- BaSrZr$_{2}$O$_{6}$ [Amm2], +2.4% biaxial strain in the (001) plane: DFT-r2SCAN (remark: doubtful) directionally averaged hole effective mass (harmonic mean) 1.319 m0
- PbSnSTe [Pmm2]: DFT-PBEsol lowest optical phonon frequency at Γ (imaginary shown as negative) -115.3 cm^-1
- SnGeS2 [R-3m]: DFT-PBE ρ$_{calc}$ 4.736 g/cm^3, average nearest-neighbour interatomic distance 2.786 Å, lattice parameter a 3.978 Å, c 19.61 Å, mean S-site bond distance (CN = 6) 2.820 Å
- BaSrTi$_{2}$O$_{6}$ [Cm]: DFT-PBEsol calculated lowest direct band-gap energy E$_{dir}$ 2.369 eV [measured: BaSrTi2O6 (alloy, Pm-3m): smallest direct gap 3.96 eV (film, optical transmittance)]
- Ta$_{3}$Ag [P2/m]: DFT-PBEsol formation energy per atom 0.22 eV atom⁻¹
- HfSnO$_{4}$ [P2$_{1}$/m], P21/m order with 60% unlike pairs: DFT-PBE (remark: doubtful: it includes the strain energy of another functional's geometry) formation energy per atom -2.42 eV atom⁻¹
- LiPd [P$\bar{6}$m2], +1.5% biaxial strain in the (10-10) plane: DFT-PBE electronic density of states near the Fermi level (within about 0.2 eV) 0.333 states/eV per atom, avg. Fermi velocity v$_{F}$ 7.242 10⁵ m/s, energy difference ΔE with respect to the unstrained lattice 2.403 meV atom⁻¹, direction-averaged in-plane stress σ$_{ip}$ (positive for tension) 1.908 GPa
- Te$_{2}$MoO$_{9}$ [Cmmm]: DFT-PBEsol cell volume per atom 14.6 A^3/atom
- Th$_{2}$Sb$_{2}$TeSe [P2$_{1}$/m], at 3 GPa: optB86b-vdW electronic density of states near the Fermi level (within about 0.4 eV) 0.537 states/eV per atom
- wurtzite CdS [P63mc], at 1 GPa: DFT-PBEsol (remark: doubtful) low-frequency dielectric constant 9.4 [measured: CdS (wurtzite, P63mc) at ambient pressure: static permittivity 8.7 (298 K, clamped)]
- WAs$_{2}$ [C2/m], +3% uniaxial strain along [100]: DFT-r2SCAN calculated bandgap 0.00 eV
- Hf$_{3}$SnO$_{8}$ [P$\bar{4}$m2], at 2 GPa: DFT-r2SCAN relative volume change -1.070 %
- Al2TeSe [Cm]: optB88-vdW calculated lowest direct band-gap energy E$_{dir}$ 1.248 eV
- TiMo$_{3}$Ge$_{8}$ [Pm], -1% uniaxial strain along [100]: DFT-PBEsol lattice parameter a 6.307 Å, unit cell dimension b 3.428 Å, c 8.659 Å, ρ$_{calc}$ 8.131 g/cm^3, average nearest-neighbour interatomic distance 2.583 Å, shortest Mo–neighbor distance in the first coordination shell 2.551 Å
- SnSi$_{2}$O$_{6}$ [C2], +1% uniaxial strain along [001]: HSE06@PBE calculated lowest direct band-gap energy E$_{dir}$ 5.415 eV
- WMoC$_{2}$ [Pmm2]: DFT-PBEsol formation energy per atom -0.23 eV atom⁻¹